Calculated properties

ordered Si1.5Ge0.5C [Cc], +1.2% isotropic strain within the (001) plane by PBEsol (remark: doubtful: the gap is so narrow that the bands may be crossed or inverted) → calculated lowest direct band-gap energy E_dir 0.029 eV
wurtzite boron nitride by PET-OMat-S+D3(BJ) (machine-learned potential) → volume 6 Å3/atom; vs measured: BN (F-43m): volume 5.91 Å³/atom (diffraction)
ThCr2Si2-type Pd2BaAs2, starting from the I4/mmm structure by PBEsol → formation energy from the elements -0.8 eV/atom
BiAl3O6 [R3] by LDA → me* 0.60 mₑ
TiMoCN [Cm], -3.6% biaxial strain in the (001) plane by PBEsol → volume 10 Å3/atom
Pt3Fe2 [R-3m], alternating spin-up and spin-down (11-20) planes by LDA (remark: doubtful) → density of states within about 0.4 eV of the Fermi energy 1.236 states/eV per atom, maximum local spin moment 2.066 μ_B, ΔE relative to the FM-initialized calculation -129.1 meV per Fe atom
ordered Sn0.25Ge0.75Te0.25Se0.75 [Pm], +2.4% isotropic strain within the (001) plane by LDA → hole effective mass (harmonic mean over directions) 0.368 mₑ, strain energy Es 7.351 meV atom⁻¹, average in-plane stress (σxx + σyy)/2 (tensile > 0) 1.926 GPa
ZrSn2S3Se3, sheet by LDA → me* 0.39 mₑ
TaMoSe4 [P-6m2] by vdW-DF-cx (remark: doubtful: it includes the strain energy of another functional's geometry) → formation energy from the elements -0.7 eV/atom
AlInS3 [P6_3/mmc] by r²SCAN → me* 0.19 mₑ
rocksalt zinc(II) oxide by SCAN (remark: doubtful: it includes the strain energy of another functional's geometry) → E − EWZ 111.3 meV atom⁻¹
ordered Zn1.5Cd0.5Sn0.5Si0.5O4 [R3m] by PBEsol → G_Hill 29.04 GPa, E_VRH 82.31 GPa, elastic stiffness coefficient c11 216.4 GPa, elastic stiffness coefficient c12 151.3 GPa, elastic stiffness coefficient c13 134.1 GPa
PtW [Pmma] by SCAN → density of states within about 0.2 eV of the Fermi energy 0.502 states/eV per atom, ⟨vF⟩ 4.769 10⁵ m/s
Sn2In2Cu [C2/c] by PBE (remark: doubtful: the k-mesh, or the interpolation on it, may be too coarse) → density of states within about 0.2 eV of the Fermi energy 0.347 states/eV per atom
ordered Mg0.4Zn0.6Te [R3m] by PBE+D3(BJ) (remark: doubtful: it includes the strain energy of another functional's geometry) → formation energy from the elements -0.5 eV/atom
ordered Hf0.5Zr0.5TiMoN3 [Pm] by PET-OMAD-S (machine-learned potential) → volume 10 Å3/atom
SnMgO2 [P4mm] by HSE06@PBE → calculated energy gap 2.2 eV
PtZrSe4 [P-3m1] by rev-vdW-DF2 → crystallographic density Dx 7.265 g/cm³, avg. NN distance rNN 2.614 angstrom, cell parameter a 3.762 angstrom, lattice parameter c 22.46 angstrom, average Pt-site bond length (6 nearest neighbors) 2.532 angstrom
GaAlN2 [Cm], +2% biaxial strain in the (100) plane by PET-OMat-S (machine-learned potential) → strain energy Es 9.887 meV atom⁻¹, average in-plane stress (σxx + σyy)/2 (tensile > 0) 6.894 GPa
niobium monocarbide [P-6m2] by TPSS → density of states within about 0.2 eV of the Fermi energy 0.842 states/eV per atom, ⟨vF⟩ 3.629 10⁵ m/s
Sc2Y3N5 [R-3m] by PET-OMAD-S+D3(BJ) (machine-learned potential) → bulk modulus K 182 GPa
B2 ScCd [Pm-3m] by PBE → elastic stiffness coefficient c44 58.13 GPa, Poisson's ratio from the Hill-averaged bulk and shear moduli 0.290, longitudinal sound velocity vl (polycrystalline) 4.363 km/s, transverse acoustic velocity vT in polycrystalline form 2.372 km/s, ΘD (elastic) 280.8 K
SnCoCuAg [F-43m] by r²SCAN → total magnetic moment per atom 0.4 μB/atom
OsCaO2Se [P4/mmm], pressurized to 9 GPa by PBE → relative volume variation -7.965 %
gallium(III) nitride [P6_3/mmc] by HSE06@PBE → calculated energy gap 2.5 eV; vs measured: GaN (2H, P63mc): band gap 3.39 eV (direct)
PdCoSi4 [R-3m], under uniaxial strain of -1% in the [0001] direction by rSCAN (remark: doubtful: the average over energy may be far from the value at the Fermi level itself, and can even change the other way) → density of states within about 0.4 eV of the Fermi energy 0.210 states/eV per atom
wurtzite gallium(III) phosphide [P6_3mc], [0001]–[11-20] shear strain: +3.6% by PBE0 → calculated lowest direct band-gap energy E_dir 2.840 eV; vs measured: GaP (P63mc): band gap 2.19 eV (nanostructure, film, 10 K, photoluminescence excitation)
cadmium indium selenide [P-42m], -0.5% isotropic strain within the (001) plane by MACE-MPA-0 (machine-learned potential) → volume 31 Å3/atom
Cu4Pd8Eu4C [P4/mmm] by PBE+U → formation energy from the elements -0.2 eV/atom
InGa3Te4 [P3m1] by r2SCAN+D3(BJ) → formation energy from the elements -0.4 eV/atom
LiBiO3 [R-3c] by MACE-MPA-0 (machine-learned potential) → volume 12 Å3/atom
Mg2HgSeTe2 [P3m1], +2.4% isotropic strain within the (0001) plane by PBEsol → strain perpendicular to the (0001) plane -2.034 %